orthorhombic ordered Ta$_{0.5}$Nb$_{0.5}$CuAl in Amm2
functional: DFT (PBEsol)
remark: doubtful: the average over energy may be far from the value at the Fermi level itself, and can even change the other way
near-Fermi-level density of states (DOS, window half-width ≈ 0.4 eV): 0.723 states/eV per atom

orthorhombic VSnS$_4$ in Imma
functional: r2SCAN meta-GGA
near-Fermi-level density of states (DOS, window half-width ≈ 0.4 eV): 0.440 states/eV per atom
spin polarization near the Fermi level: 77.41 %
maximum atom-resolved spin moment: 1.239 μB

hexagonal CoNi in P-6m2
functional: TPSS
near-Fermi-level density of states (DOS, window half-width ≈ 0.4 eV): 1.091 states/eV per atom
spin polarization near the Fermi level: -71.03 %
maximum atom-resolved spin moment: 1.692 μB
measured: CoNi (alloy, Fm-3m): ordered moment 1.8 μB (for Co, neutron diffuse scattering)

rhombohedral CaTiSb$_2$ in R3m, Lu$_{\mathrm{Ca}}$ defect, 1 out of 7
functional: r2SCAN meta-GGA
near-Fermi-level density of states (DOS, window half-width ≈ 0.4 eV): 0.510 states/eV per atom